crystal, space group, case, expt., functional, remark, result
Bi4O7, P-1, -, "band gap 1.82 eV (powder, UV-vis diffuse reflectance)", r²SCAN, -, theoretical SOC-corrected minimum direct gap 1.62 eV
monoclinic WAs2, C2/m, "(20-1) surface plane, As termination above As and W", -, r²SCAN, -, out-of-plane displacement of outer arsenic atoms (positive away from the slab centre) 0.07 angstrom
TaNb2Ir, P42/mmc, "(100) surface, ending in half a plane of Nb over Ta2Ir", -, r²SCAN, -, work function φ 4.21 eV
K4Er3ScO8, R-3m, "interstitial H, in the growth that favours it most", -, r2SCAN with HSE06 band edges, -, defect formation energy of the +1 charge state for EF at the valence band edge -1.35 eV; defect formation energy of the -1 charge state for EF at the valence band edge 5.89 eV
10H-ZnS, P6_3mc, "Zn_S defect, site at 0 0 0.28, multiplicity 2, Wyckoff letter a", -, r2SCAN with HSE06 band edges, -, (+1/+2) charge transition level above the VBM 1.74 eV; (+1/+2) charge transition level below the CBM 1.64 eV; (0/+1) charge transition level above the VBM 1.96 eV; (0/+1) charge transition level below the CBM 1.42 eV; (-1/0) charge transition level above the VBM 2.89 eV; (-1/0) charge transition level below the CBM 0.49 eV
YAgTe2, P-421m, I on Te's site, -, r2SCAN+rVV10 with HSE06 band edges, -, (0/+1) charge transition level above the VBM 1.43 eV; (0/+1) charge transition level below the CBM 0.02 eV
Zn3InGaO6, R3m, Ga vacancy, -, r2SCAN with HSE06 band edges, -, (-3/-2) charge transition level above the VBM 1.73 eV; (-3/-2) charge transition level below the CBM 1.07 eV
rhombohedral Ba8Rh3S, R-3m, -, -, r2SCAN+rVV10, -, mean atomic volume 42.9 Å³/atom
AgPO3, P21/c, "Ag migration by the vacancy mechanism, charge: 1, path: the easiest", -, r2SCAN on a learned potential's paths, -, activation energy for migration 0.49 eV
monoclinic HfO2, P2_1/c, (Al_Hf–N_O) defect complex, -, HSE06, -, metastable (+1/+2) charge transition level above the VBM 2.63 eV; metastable (+1/+2) charge transition level below the CBM 3.06 eV; metastable (0/+1) charge transition level above the VBM 2.33 eV; metastable (0/+1) charge transition level below the CBM 3.36 eV; metastable (-1/0) charge transition level above the VBM 2.36 eV; metastable (-1/0) charge transition level below the CBM 3.32 eV
triclinic Gd2Si2O7, -, "(01-1) surface plane, O termination above O and GdO, from the bulk band edges", -, HSE06, -, EA 0.95 eV
monoclinic TeSeO4, Cc, "N_O defect, site at 0.19 0.39 0.18, multiplicity 4, Wyckoff letter a", -, r2SCAN with HSE06 band edges, further charges may be stable, emission FWHM at room temperature for electron capture in charge state 0 0.62 eV